DFT results

- rhombohedral Sb in R-3m: OFR2 aggregate shear modulus 28.9 GPa, E (polycrystalline average) 72.8 GPa, Poisson's ratio (polycrystalline average) 0.260, C11 114 GPa, C12 37.2 GPa, C13 33.4 GPa [observed: shear modulus 19.61 GPa (polycrystal, 298 K), Young's modulus 78 GPa (293 K), Poisson's ratio 0.33 (rhombohedral, polycrystal, derived from measured elastic moduli), C11 101 GPa (trigonal, single crystal, 298 K), C12 32.2 GPa (α-As type), C13 29.2 GPa (single crystal, 295 K)]
- CdSb in Pbca, #61: r2SCAN+D3 aggregate shear modulus 22.1 GPa, E (polycrystalline average) 57.8 GPa, Poisson's ratio (polycrystalline average) 0.304, C11 73.6 GPa, C12 36.9 GPa, C13 31.8 GPa
- beta-Mg2Si: r2SCAN aggregate shear modulus 51.1 GPa, E (polycrystalline average) 119 GPa, Poisson's ratio (polycrystalline average) 0.160, C11 128 GPa, C12 23.3 GPa, C13 23.3 GPa [observed: shear modulus 47.6 GPa (single crystal, isotropic average of measured single-crystal elastic constants), Young's modulus 110 GPa (resonant ultrasound), Poisson's ratio 0.18, C11 121 GPa, C12 22 GPa (single crystal, 298 K, adiabatic)]
- ilmenite FeTiO3 in R-3: PBE0 aggregate shear modulus 66.9 GPa, E (polycrystalline average) 179 GPa, Poisson's ratio (polycrystalline average) 0.340, C11 324 GPa, C12 170 GPa, C13 118 GPa
- rock-salt LaTe in Fm-3m, #225: HSE06 aggregate shear modulus 22.8 GPa, E (polycrystalline average) 60.8 GPa, Poisson's ratio (polycrystalline average) 0.333, C11 152 GPa, C12 14.6 GPa, C13 14.6 GPa
- Ti2GaN in P63/mmc: OFR2 aggregate shear modulus 118 GPa, E (polycrystalline average) 290 GPa, Poisson's ratio (polycrystalline average) 0.224, C11 330 GPa, C12 89.2 GPa, C13 108 GPa
- scheelite LiLuF4: rVV10 aggregate shear modulus 33.8 GPa, E (polycrystalline average) 90.0 GPa, Poisson's ratio (polycrystalline average) 0.332, C11 130 GPa, C12 58.4 GPa, C13 66.0 GPa
- WB4 in P63/mmc, #194: RPBE aggregate shear modulus 206 GPa, E (polycrystalline average) 497 GPa, Poisson's ratio (polycrystalline average) 0.210, C11 539 GPa, C12 114 GPa, C13 98.3 GPa
- Cs2AgBiCl6 double perovskite: rev-vdW-DF2 aggregate shear modulus 10.4 GPa, E (polycrystalline average) 27.9 GPa, Poisson's ratio (polycrystalline average) 0.339, C11 48.0 GPa, C12 19.2 GPa, C13 19.2 GPa [observed: C11 42.8 GPa (single crystal, 293 K, Brillouin light scattering), C12 21.2 GPa (single crystal, 293 K, Brillouin light scattering)]
- CeOs4P12 in Im-3, #204: vdW-DF2 aggregate shear modulus 104 GPa, E (polycrystalline average) 246 GPa, Poisson's ratio (polycrystalline average) 0.185, C11 273 GPa, C12 59.5 GPa, C13 59.5 GPa
- 3C-SiC in F-43m, #216: vdW-DF3-opt2 aggregate shear modulus 188 GPa, E (polycrystalline average) 438 GPa, Poisson's ratio (polycrystalline average) 0.162, C11 387 GPa, C12 130 GPa, C13 130 GPa [observed: shear modulus 192 GPa (zinc blende (3C, beta), quoted earlier experiment), Young's modulus 480 GPa (β, single crystal, whisker), Poisson's ratio 0.19 (β), C11 390 GPa (cubic), C12 142 GPa (β, single crystal, 298 K)]
- Ti2CS MAX phase: SCAN aggregate shear modulus 143 GPa, E (polycrystalline average) 344 GPa, Poisson's ratio (polycrystalline average) 0.201, C11 356 GPa, C12 103 GPa, C13 106 GPa [observed: shear modulus 128 GPa (hexagonal MAX phase, polycrystal, 298 K, sound velocities), Young's modulus 290 GPa (hexagonal 211 MAX phase, ceramic, 300 K, ultrasonic echo-pulse), Poisson's ratio 0.16 (211 MAX phase)]
- zircon-type LuPO4 in I41/amd, #141: PBEsol aggregate shear modulus 72.1 GPa, E (polycrystalline average) 188 GPa, Poisson's ratio (polycrystalline average) 0.301, C11 291 GPa, C12 33.4 GPa, C13 105 GPa [observed: shear modulus 73.3 GPa (Hill average of elastic constants measured by Brillouin scattering), Young's modulus 192.1 GPa (Hill average of elastic constants measured by Brillouin scattering), Poisson's ratio 0.31 (Hill average of elastic constants measured by Brillouin scattering), C11 320 GPa (Brillouin scattering), C12 36 GPa (Brillouin scattering), C13 115 GPa (Brillouin scattering)]
- post-perovskite CaPtO3: vdW-DF3-opt2 aggregate shear modulus 75.4 GPa, E (polycrystalline average) 196 GPa, Poisson's ratio (polycrystalline average) 0.298, C11 349 GPa, C12 97.8 GPa, C13 67.5 GPa
- gillespite (BaFeSi4O10): optB88-vdW aggregate shear modulus 26.4 GPa, E (polycrystalline average) 71.8 GPa, Poisson's ratio (polycrystalline average) 0.362, C11 146 GPa, C12 94.8 GPa, C13 60.1 GPa
- rock-salt EuS: HSEsol aggregate shear modulus 39.3 GPa, E (polycrystalline average) 95.0 GPa, Poisson's ratio (polycrystalline average) 0.210, C11 136 GPa, C12 13.7 GPa, C13 13.7 GPa [observed: C11 130 GPa (ultrasonic velocity), C12 11 GPa (ultrasonic velocity)]
- inverse spinel MgIn2S4 in Imma, #74: PBE+D3 aggregate shear modulus 26.1 GPa, E (polycrystalline average) 69.8 GPa, Poisson's ratio (polycrystalline average) 0.337
- chalcopyrite CuGaS2: PBE+D3 aggregate shear modulus 36.4 GPa, E (polycrystalline average) 95.6 GPa, Poisson's ratio (polycrystalline average) 0.311, C11 114 GPa, C12 69.2 GPa, C13 70.0 GPa
- skutterudite CeFe4P12: HSE06+D3 aggregate shear modulus 158 GPa, E (polycrystalline average) 367 GPa, Poisson's ratio (polycrystalline average) 0.163, C11 409 GPa, C12 67.6 GPa, C13 67.6 GPa
- NaCl-type CaSe: RPBE aggregate shear modulus 29.8 GPa, E (polycrystalline average) 72.7 GPa, Poisson's ratio (polycrystalline average) 0.220, C11 91.3 GPa, C12 19.3 GPa, C13 19.3 GPa
- rock-salt CrN in Fm-3m, #225: HSEsol aggregate shear modulus 218 GPa, E (polycrystalline average) 524 GPa, Poisson's ratio (polycrystalline average) 0.201, C11 681 GPa, C12 97.2 GPa, C13 97.2 GPa [observed: Young's modulus 400 GPa (298 K); CrN (Fm-3m): Poisson's ratio 0.22 (film), C11 540 GPa (film, X-ray diffraction strain analysis of a polycrystalline coating)]
- kagome-staircase Ni3V2O8: r2SCAN+rVV10 aggregate shear modulus 72.5 GPa, E (polycrystalline average) 187 GPa, Poisson's ratio (polycrystalline average) 0.292, C11 240 GPa, C12 103 GPa, C13 98.7 GPa
- forsterite (Mg2SiO4) in Pnma, #62: vdW-DF3-opt2 aggregate shear modulus 79.0 GPa, E (polycrystalline average) 195 GPa, Poisson's ratio (polycrystalline average) 0.237, C11 193 GPa, C12 68.6 GPa, C13 64.3 GPa [observed: shear modulus 81.1 GPa (295 K, Voigt-Reuss-Hill average of measured elastic constants), Young's modulus 201 GPa (orthorhombic, 293 K, polycrystal average from single-crystal data), Poisson's ratio 0.239 (orthorhombic, polycrystal, 293 K, isotropic average from single-crystal data)]
- gamma-CuBr in F-43m: RPBE aggregate shear modulus 12.0 GPa, E (polycrystalline average) 32.1 GPa, Poisson's ratio (polycrystalline average) 0.341, C11 42.4 GPa, C12 29.2 GPa, C13 29.2 GPa [observed: C11 43.5 GPa, C12 34.9 GPa]